Calculated properties

We ran r2SCAN meta-GGA on ordered Cs0.5Rb0.5GaS2 [C2/c, monoclinic] and found that its theoretical E_g (direct) is 3.10 eV.
When As1 O1 Sm1 Zn1 [R-3m, rhombohedral] is calculated with HSE06 hybrid DFT (remark: 4f levels left out), the theoretical E_g (direct) is 1.73 eV and the theoretical SOC-corrected band gap is 1.47 eV. Measurements on As1 O1 Sm1 Zn1 (P4/nmm) find a band gap of 1.9 eV (optical).
We ran HSE06 hybrid DFT on Bi3 K1 Li2 Pt2 Rh2 Te2 Zr3 [P-4m2, tetragonal] and found that its theoretical E_g (direct) is 0.07 eV.
We ran HSE06 hybrid DFT on Ag2 Se3 Sn1 [Cc, monoclinic] and found that its theoretical E_g (direct) is 1.16 eV and its theoretical SOC-corrected band gap is 1.10 eV. In experiments on Ag2 Se3 Sn1 (phase not stated), the band gap is 0.81 eV (293 K, photoelectric measurements).